DFT (PBE) run on Ba2In2Se5 (Pbca) finished: theoretical band gap = 1.39 eV
BLYP run on B1 YSb finished: C33 = 125 GPa, C44 = 26.2 GPa, C66 = 26.2 GPa
vdW-DF3-opt2 run on CsCl-type CsBr (Pm-3m) (remark: without LO-TO splitting) finished: top zone-centre optical mode = 77 1/cm [experiment: highest zone-centre phonon 76.39 cm⁻¹ (measured phonon dispersion)]
HSE06 hybrid DFT run on K4Ge(P2S6)2 (C2/c) finished: theoretical band gap = 3.37 eV [experiment: K4Ge(P2S6)2 (monoclinic): band gap 3.0 eV (single crystal)]
BEEF-vdW run on LaNiC2 (Amm2) finished: volume = 14.2 Å^3/atom
r2SCAN+D4 run on C15 TaV2 (Fd-3m) finished: spin moment per Ta atom = 0.00 μ_B, spin moment per V atom = 0.00 μ_B
PBE+D3 run on monoclinic ZrO2 (P21/c) finished: C33 = 224 GPa, C44 = 81.9 GPa, C66 = 125 GPa
rVV10 run on CuInTe2 (I-42d) finished: compressional wave velocity vp = 3.44 km/s, speed of sound (shear) = 1.77 km/s, Debye temperature TD = 185 K [experiment: longitudinal speed of sound 3.516 km/s (polycrystal, 295 K, ultrasonic pulse-echo), transverse speed of sound 1.85 km/s (at room temperature, by ultrasonic pulse-echo, on a polycrystal), Debye temperature 195 K (chalcopyrite, calorimetric, 0 K value, low-temperature specific heat)]
PBE0 run on CeAl2 (Fd-3m) finished: volume = 21.9 Å^3/atom [experiment: volume 21.74 Å³/atom (diffraction)]
vdW-DF-cx run on LiV3O8 (P21/m) finished: formation energy per atom = -2.40 eV per atom
HLE17 run on Ti3O5(OH)2 (C2/m), on the r2SCAN+rVV10 structure finished: theoretical minimum direct band gap = 3.18 eV [experiment: Ti3O5(OH)2 (layered trititanate, C2/m): band gap 3.65 eV (nanostructure, UV-vis diffuse reflectance)]
vdW-DF2 run on NaCl-type SnTe finished: effective isotropic shear modulus μ = 21.9 GPa, E_iso = 53.7 GPa, orientation-averaged Poisson's ratio = 0.224, C11 = 85.0 GPa, C12 = 6.1 GPa, C13 = 6.1 GPa [experiment: shear modulus 20.8 GPa (isotropic average of measured elastic constants), Young's modulus 51.2 GPa (ultrasonic pulse echo), Poisson's ratio 0.267 (isotropic average of measured elastic constants), C11 109.3 GPa (cubic, 293 K), C12 7.5 GPa (298 K)]
vdW-DF3-opt2 run on rutile SnO2 (P42/mnm) finished: formation energy per atom = -1.82 eV per atom [experiment: formation enthalpy -577.63 kJ/mol (cassiterite, 298 K)]
vdW-DF-cx, Reuss's bound, as under hydrostatic pressure run on layered LiCoO2 (R-3m) finished: bulk modulus = 151 GPa [experiment: bulk modulus 149 GPa]
vdW-DF2 run on Nd3Ni13B2 (P6/mmm) finished: compressional wave velocity vp = 4.92 km/s, speed of sound (shear) = 2.55 km/s, Debye temperature TD = 349 K [experiment: Debye temperature 285.9 K (from data over 0.3-300 K)]
PET-OMATPES (a learned potential that was trained on r2SCAN), at its own relaxed structure and not DFT's run on orthorhombic SiP (Cmc21) finished: volume = 21.9 Å^3/atom [experiment: volume 20.64 Å³/atom (293 K, diffraction)]
LC-ωPBE run on chalcopyrite CuGaS2 (I-42d), on the r2SCAN structure finished: theoretical band gap = 7.01 eV [experiment: band gap 2.38 eV (chalcopyrite, 298 K)]
PBE0 run on rocksalt ZrC finished: formation energy per atom = -0.98 eV per atom [experiment: formation enthalpy -44.4 kcal/mol, or -0.963 eV/atom (298 K)]
DFT (PBE) run on Ti2GeC MAX phase (P63/mmc) finished: compressional wave velocity vp = 7.30 km/s, speed of sound (shear) = 4.37 km/s, Debye temperature TD = 605 K [experiment: Debye temperature 728 K (211 MAX phase, from elastic constants)]
rev-vdW-DF2 run on W5B21 (P63/m) finished: lattice parameter a = 8.981 Å, lattice parameter c = 6.359 Å
DD-RSH-CAM run on Mg2Si (Fm-3m), on the r2SCAN structure finished: theoretical band gap = 0.54 eV [experiment: band gap 0.78 eV (anti-fluorite)]
r2SCAN meta-GGA run on monoclinic CuF2 finished: lattice parameter a = 3.327 Å, length of lattice vector b = 4.548 Å, lattice parameter c = 5.317 Å, lattice parameter β = 120.61 degrees [experiment: a = 3.302, b = 4.56, c = 5.352 Å (295 K, powder X-ray diffraction, on the paper's own axes)]
AM05 run on Ni2Si (Pnma) finished: bulk modulus = 224 GPa [experiment: bulk modulus 147 GPa (orthorhombic Pbnm, x-ray diffraction)]
MS2 run on B1 MgS finished: bulk modulus = 82 GPa [experiment: bulk modulus 78.9 GPa]